Simulation summary

monoclinic Ag1 Al3 Na2 O6 (C2/m, No. 12), point defect Sn_Al (site 2 of 2), sublattice concentration 1/12 by DFT-PBEsol -> a 11.27 Å, lattice constant b 8.739 Å, c-axis lattice parameter 5.056 Å, average of the 6 shortest interatomic distances from the doping site 2.081 Å, volumetric strain based on volume per atom 3.797 %
wurtzite InN (P63mc, No. 186) by DFT (r2SCAN) -> a 3.551 Å, c-axis lattice parameter 5.729 Å [expt.: a = 3.533, c = 5.692 Å]
trigonal Al1 Ge2 Sb1 Te5 (P3m1, No. 156), point defect Sn_Al, sublattice concentration 1/4 by rVV10 -> a 4.280 Å, average of the 6 shortest interatomic distances from the doping site 3.096 Å, volumetric strain based on volume per atom 1.453 %
FeNi2Ge (P4/mmm) by DFT-PBEsol (remark: not the ground state) -> a 3.531 Å, c-axis lattice parameter 3.586 Å
GeSi7 (R3m), P substituting for Si (site 6 of 7), 1 in 28 by DFT-PBE -> a 3.888 Å, c-axis lattice parameter 37.84 Å, average of the 4 shortest interatomic distances from the doping site 2.370 Å, volumetric strain based on volume per atom -0.740 %
rhombohedral Bi2 Fe1 La1 O6 (R3, No. 146), point defect Cd_Bi (6-fold site), sublattice concentration 1/6 by DFT-PBEsol -> a 5.845 Å, c-axis lattice parameter 14.29 Å, average of the 6 shortest interatomic distances from the doping site 2.438 Å, volumetric strain based on volume per atom -4.163 %
rhombohedral Br2 Cs3 I2 Rb1 (R-3m, No. 166), point defect Te_I, sublattice concentration 1/8 by DFT-PBEsol -> a 5.136 Å, c-axis lattice parameter 51.58 Å, average of the 6 shortest interatomic distances from the doping site 3.811 Å, volumetric strain based on volume per atom 0.039 %
demicheleite-(I) (BiSI) (Pnma, No. 62), point defect Te_I, sublattice concentration 1/8 by r2SCAN+D3(BJ) -> a 8.600 Å, lattice constant b 4.186 Å, c-axis lattice parameter 10.30 Å, average of the 2 shortest interatomic distances from the doping site 3.118 Å, volumetric strain based on volume per atom -0.703 %
trigonal Al1 As6 Ga5 (P3m1, No. 156), point defect Si_Ga (site 3 of 5), sublattice concentration 1/15 by DFT-PBEsol -> a 4.018 Å, c-axis lattice parameter 19.77 Å, average of the 4 shortest interatomic distances from the doping site 2.398 Å, volumetric strain based on volume per atom 0.146 %
monoclinic Hf1 O4 W1 (Pc, No. 7) by DFT (r2SCAN) -> a 5.022 Å, lattice constant b 5.043 Å, c-axis lattice parameter 5.290 Å, density ρ 10.80 g/cm3, mean nearest-neighbour distance 2.047 Å, lattice angle β of the conventional cell 102.0 deg
L10 PdNi by DFT-PBEsol -> a 2.663 Å, c-axis lattice parameter 3.554 Å, density ρ 10.88 g/cm3, mean nearest-neighbour distance 2.589 Å, shortest nearest-neighbor distance 2.589 Å
HgZn3S4 (Cm) by DFT-PBE -> a 14.63 Å, lattice constant b 3.927 Å, c-axis lattice parameter 6.839 Å, density ρ 5.007 g/cm3, mean nearest-neighbour distance 2.386 Å, lattice angle β of the conventional cell 117.6 deg
rhombohedral Hg4 Se5 Zn1 (R3m, No. 160) by DFT-PBE -> a 4.355 Å, c-axis lattice parameter 53.56 Å
B27 TiSi by DFT (LDA) -> a 6.408 Å, lattice constant b 3.594 Å, c-axis lattice parameter 4.929 Å, density ρ 4.445 g/cm3, mean nearest-neighbour distance 2.450 Å, shortest nearest-neighbor distance 2.377 Å [expt.: a = 6.55, b = 3.64, c = 4.99 Å (published cell of synthetic TiSi, on the paper's own axes), density 4.21 g/cm³ (X-ray)]
Zr2AlSb (Pmn21) by DFT-PBEsol -> a 4.077 Å, lattice constant b 7.244 Å, c-axis lattice parameter 5.596 Å, density ρ 6.656 g/cm3, mean nearest-neighbour distance 2.775 Å, mean nearest-neighbour (NN) distance of antimony for a coordination number of 9 2.895 Å
Co3Ni3Cd2N2 (Pmmm), O substituting for N (next to 4 Co and 2 Ni), 25% O by DFT-PBEsol -> a 3.743 Å, lattice constant b 3.807 Å, c-axis lattice parameter 7.725 Å, average of the 6 shortest interatomic distances from the doping site 1.944 Å, volumetric strain based on volume per atom 1.072 %